Calculated properties

trigonal Cs4Au6S5 (P31m); PET-MAD-S 1.6+D3(BJ) (machine-learned potential); cell volume per atom: 31.6 A^3/atom [measured: volume = 32.04 Å³/atom (diffraction)]
rhombohedral Zr4WC5 (R-3m), +1.2% uniaxial strain along [0001]; CHGNet 0.3.0 (machine-learned potential); cell volume per atom: 12.6 A^3/atom